First-principles data

When ordered Ga0.5Al0.5N [No. 156] (-2.4% (0001) biaxial strain) is calculated with PBEsol, the longitudinal speed of sound in a polycrystal is 8.765 km/s, the transverse speed of sound in a polycrystal is 4.799 km/s and the elastic Debye temperature is 726.3 K.

When NbN [P63mc] is calculated with PBEsol, the longitudinal speed of sound in a polycrystal is 6.695 km/s, the transverse speed of sound in a polycrystal is 2.686 km/s and the elastic Debye temperature is 386.7 K. Measurements on NbN (hexagonal epsilon-NbN, P63/mmc) find a longitudinal speed of sound of 8.77 km/s (ceramic, 300 K, ultrasonic interferometry), a transverse speed of sound of 4.91 km/s (ceramic, 300 K, ultrasonic interferometry) and a Debye temperature of 738 K (ceramic, 300 K, from elastic constants, ultrasonic interferometry).

We ran PBEsol on antifluorite Na2Se [Fm-3m] (-1% biaxial strain in the (110) plane) and found that its longitudinal speed of sound in a polycrystal is 4.180 km/s, its transverse speed of sound in a polycrystal is 2.391 km/s and its elastic Debye temperature is 268.3 K.

We ran PBEsol on antifluorite rubidium sulphide [No. 225] (+0.8% (001) biaxial strain) and found that its longitudinal speed of sound in a polycrystal is 3.070 km/s, its transverse speed of sound in a polycrystal is 1.637 km/s and its elastic Debye temperature is 162.5 K.

When 2H-SiC [P63mc] (+1.5% biaxial strain in the (10-10) plane) is calculated with PBEsol, the longitudinal speed of sound in a polycrystal is 11.87 km/s, the transverse speed of sound in a polycrystal is 7.580 km/s and the elastic Debye temperature is 1129 K. Measurements on unstrained SiC (3C, F-43m) find a Debye temperature of 1200 K (quoted as acoustic-phonon Debye temperature, approximate). Measurements on unstrained SiC (phase not stated) find a transverse speed of sound of 7.54 km/s (ceramic, armour-grade tile, density 3.152 g/cm3, ultrasonic). Measurements on unstrained SiC (α, P63mc) find a longitudinal speed of sound of 12.06 km/s (ceramic, 1% voids, 3.177 g/cm3).

We ran PET-OMAD-S (machine-learned potential) on lithium fluoride (LiF) and found that its longitudinal speed of sound in a polycrystal is 7.730 km/s, its transverse speed of sound in a polycrystal is 4.575 km/s and its elastic Debye temperature is 753.9 K. Experiment gives LiF (Fm-3m) a longitudinal speed of sound of 7.149 km/s (NaCl structure, polycrystal, derived from elastic constants and density, VRH average), a transverse speed of sound of 4.308 km/s (rock salt, 298 K, adiabatic, Hill average from single-crystal constants, ultrasonic pulse) and a Debye temperature of 722 K (single crystal).

When antifluorite Li2S [Fm-3m] is calculated with PET-OMAD-S (machine-learned potential), the longitudinal speed of sound in a polycrystal is 6.850 km/s, the transverse speed of sound in a polycrystal is 4.300 km/s and the elastic Debye temperature is 571.0 K.

We ran PBEsol on ordered AlP0.5Sb0.5 [No. 115] (uniaxial [100] strain of -2%) and found that its longitudinal speed of sound in a polycrystal is 5.775 km/s, its transverse speed of sound in a polycrystal is 3.184 km/s and its elastic Debye temperature is 365.3 K.

We ran PBE on zinc-blende InAs [F-43m] (at 4.5 GPa) and found that its longitudinal speed of sound in a polycrystal is 4.234 km/s, its transverse speed of sound in a polycrystal is 2.104 km/s and its elastic Debye temperature is 233.0 K. In the lab, InAs (F-43m) at ambient pressure shows a longitudinal speed of sound of 4.2 km/s, a transverse speed of sound of 2.35 km/s and a Debye temperature of 249 K (bulk value).

We ran PBEsol on ScLiS2 [No. 166] (uniaxial [1-100] strain of +2.25%) and found that its longitudinal speed of sound in a polycrystal is 6.261 km/s, its transverse speed of sound in a polycrystal is 3.744 km/s and its elastic Debye temperature is 475.4 K.

When diamond-cubic Ge [Fd-3m] is calculated with PBEsol, the longitudinal speed of sound in a polycrystal is 4.991 km/s, the transverse speed of sound in a polycrystal is 3.016 km/s and the elastic Debye temperature is 349.9 K. Experiment gives it a longitudinal speed of sound of 5.18 km/s (293 K), a transverse speed of sound of 3.26 km/s and a Debye temperature of 360 K (diamond, mean value).

When spinel Al2MgSe4 is calculated with PET-MAD-S 1.6 (machine-learned potential), the longitudinal speed of sound in a polycrystal is 5.164 km/s, the transverse speed of sound in a polycrystal is 2.737 km/s and the elastic Debye temperature is 324.0 K.

We ran PET-OMAD-S (machine-learned potential) on cubic Laves phase Ni2Sc and found that its longitudinal speed of sound in a polycrystal is 5.917 km/s, its transverse speed of sound in a polycrystal is 3.203 km/s and its elastic Debye temperature is 450.6 K.

We ran PBEsol on V3Nb [No. 225] and found that its longitudinal speed of sound in a polycrystal is 5.620 km/s, its transverse speed of sound in a polycrystal is 2.006 km/s and its elastic Debye temperature is 280.7 K. In the lab, Nb0.25V0.75 (alloy, Im-3m) shows a Debye temperature of 319 K (calorimetric).

We ran PBEsol on zinc silicon nitride (ZnSiN2) [No. 156] (-2% (0001) biaxial strain) and found that its longitudinal speed of sound in a polycrystal is 8.257 km/s, its transverse speed of sound in a polycrystal is 4.451 km/s and its elastic Debye temperature is 684.4 K.